Compound	Symmetry	Case	Functional	Result	observed
ordered W0.5Mo0.5S2	P-3m1	biaxially strained by -0.5% in the (0001) plane	SevenNet-0+D3(BJ) (machine-learned potential)	strain-induced change in total energy 0.824 meV atom⁻¹; mean in-plane stress (negative in compression) -1.574 GPa	-
ordered Si0.5Ge0.25Sn0.25	P-4m2	biaxially strained by +1% in the (001) plane	PET-MAD-S 1.6 (machine-learned potential)	frequency of the lowest Γ-point optical mode (negative values denote imaginary frequencies) 88.44 cm-1	-
layered hexagonal AlN	-	under uniaxial strain of -2.4% in the [0001] direction	MACE-MPA-0+D3(BJ) (machine-learned potential)	volume 9.5 Å^3/atom	unstrained AlN (P63mc): volume = 10.43 Å³/atom (diffraction)
ordered Sn0.2Ge0.8Se0.2Te0.8	Cm	-	PBEsol	lattice parameter a 7.379 angstrom; b lattice parameter 4.172 angstrom; unit-cell edge length c 17.20 angstrom; density 6.317 g/cm³; mean nearest-neighbour distance 2.797 angstrom; interaxial angle β in the conventional cell 97.51 degrees	-